Calculated properties

With HSE12s, we obtain for CsAgC2 [#131] an onset of strong absorption (10 per μm) of 4.018 eV, a reflectance at 589 nm of 8.774 %, a refractive index at 589 nm of 1.842, an extinction coefficient at 589 nm of 0.000, a refractive index at 193 nm of 1.429 and an extinction coefficient at 193 nm of 0.556.
Calculations on kesterite Cu2ZnGeS4 (-2% [110] uniaxial strain) with hybrid DFT (HSE06) yield an onset of strong absorption (10 per μm) of 2.666 eV, a reflectance at 589 nm of 25.66 %, a refractive index at 589 nm of 3.047, an extinction coefficient at 589 nm of 0.122, a refractive index at 193 nm of 2.529 and an extinction coefficient at 193 nm of 1.333. When unstrained Cu2ZnGeS4 (I-4) is measured, the refractive index is 2.65 (at 886 nm, variable-angle spectroscopic ellipsometry).
Calculations on ordered Cd0.4Hg0.6S [#160] with PET-MAD-S 1.6 (machine-learned potential) yield a volume of 25.8 Å³/atom.
Calculations on Fe3Sn [#194] ((10-10) biaxial strain, ε = -0.5%) with HSEsol (remark: doubtful) yield an energy relative to the unstrained cell of 0.501 meV/atom and a mean in-plane stress, positive in tension of -0.888 GPa.
Calculations on PtBr2 [#205] with DFT (r2SCAN) yield a density of states within about 0.4 eV of the Fermi level of 0.508 states/eV per atom.
With r²SCAN+D3(BJ), we obtain for ZrSeTe [#11] (P = 2 GPa) a lattice constant a of 6.323 Å, a lattice constant b of 3.840 Å, a lattice constant c of 6.652 Å, a density of 6.125 g/cm³, a mean distance to the nearest neighbour of 2.737 Å and a shortest distance from Te to its first shell of neighbours of 2.875 Å.
With PET-OMat-S (machine-learned potential), we obtain for Nb4Ru2CoCu [#38] a shear modulus (Hill average) of 44.05 GPa, a Young's modulus (Hill average) of 122.9 GPa, a Poisson's ratio (Hill average) of 0.396, a longitudinal speed of sound in a polycrystal of 5.229 km/s, a transverse speed of sound in a polycrystal of 2.173 km/s and an elastic Debye temperature of 293.6 K.
Calculations on LiScPb2O6 [R3] with N12-SX yield a computed smallest direct gap of 2.294 eV.
Calculations on monoclinic benzene (C6H6) (P = 3 GPa) with DFT (LDA) (remark: doubtful) yield a hole mass (harmonic mean over directions) of 1.778 m_e.
With PBE0@PBE, we obtain for W2S2SeTe [#156] ((0001) biaxial strain, ε = -1%) a computed band gap of 1.82 eV.
Calculations on Ca2Ti2SnO8 [#12] with r²SCAN+D3(BJ)-ATM yield a computed smallest direct gap of 3.603 eV.
With DFT (r2SCAN), we obtain for ordered PbGe0.75Sn0.25 [#38] (P = 1 GPa) a volume of 32.7 Å³/atom.
Calculations on Ir3SiO8 [Immm] with MACE-MPA-0 (machine-learned potential) yield a volume of 10.4 Å³/atom.
Calculations on ε-W2C ((11-20) biaxial strain, ε = -2%) with DFT (r2SCAN) yield a lattice constant a of 5.182 Å, a lattice constant c of 4.653 Å, a density of 17.16 g/cm³, a mean distance to the nearest neighbour of 2.084 Å, a shortest distance from C to its first shell of neighbours of 2.076 Å and a longest distance from C to its first shell of neighbours of 2.126 Å. Measurements on unstrained W2C (P-31m) find a = 5.19, c = 4.724 Å (neutron powder diffraction). Measurements on unstrained W2C (phase not stated) find a density of 17.15 g/cm³ (given as specific gravity).
With r²SCAN+SOC, we obtain for In4BiSe3 [#139] a density of states within about 0.2 eV of the Fermi level of 0.364 states/eV per atom.
With hybrid DFT (HSE06), we obtain for TaRu3 [#221] (in the VRu3 lattice) a computed band gap of 0.00 eV.